Calculated properties

AM05 gives Ba$_2$OPo [P4/nmm, no. 129] an average ε$_∞$ of 5.957, a n$_∞$ (orientational average) of 2.441 and a birefringence n$_∥$ − n$_⊥$ relative to the optic axis of -0.137. r2SCAN gives In$_2$Ga$_2$AlAs$_5$ [Imm2, no. 44] (on the lattice of In2Ga2AlP5) an average distance from each atom to its closest neighbor of 2.403 angstrom and an average distance from the As site to its 4 nearest neighbors of 2.444 angstrom. LDA predicts that tantalum monohydride [Cccm, no. 66] has an electronic density of states near the Fermi level (within about 0.2 eV) of 0.236 states/eV per atom and a Fermi-surface average of v$_F$ of 6.745 10⁵ m/s. rigid-ion Morse (force field) gives Mg2Zn3O5 [I-4m2] (remark: without LO-TO splitting) a top zone-centre optical mode of 682 cm⁻¹. LDA predicts that RbScZnBr$_3$Cl$_3$ [P1, no. 1] (remark: doubtful: it includes the strain energy of another functional's geometry) has an energy of mixing ΔE$_{mix}$ (reference states: RbScZnBr$_6$ and RbScZnCl$_6$, both in space group P312) of -0.748 meV per atom. r2SCAN gives Ag$_3$TaSe$_2$Te$_2$ [Cmm2, no. 35] a V/N of 32 Å3/atom. PBEsol gives ordered Rb$_{0.6}$Li$_{0.4}$I [Immm, no. 71] a lowest zone-centre optic mode frequency (negative when imaginary) of 23.65 cm⁻¹, an average ε$_∞$ of 3.441 and a n$_∞$ (orientational average) of 1.855. r2SCAN gives LaZrZn$_6$ [P$\bar{6}$m2, no. 187] an E$_f$ of -0.2 eV per atom. PET-OMAD-S (machine-learned potential) gives beta-CuCNS [R3m] a V/N of 17 Å3/atom. When CuCNS (Pbca) is measured, the volume is 16.53 Å³/atom (diffraction). PET-OMAD-S (machine-learned potential) gives ordered CdS$_{0.75}$Te$_{0.25}$ [R3m, no. 160] a lowest zone-centre optic mode frequency (negative when imaginary) of 26.43 cm⁻¹. HSE06 gives Ag$_2$LiAsTeSe$_3$ [P1, no. 1] an E$_f$ of -0.3 eV per atom. HSE06 predicts that Cs$_3$KLi$_2$P$_2$ [Pm, no. 6] (+2.25% shear strain between [001] and [010]) has a computed direct band gap of 1.646 eV.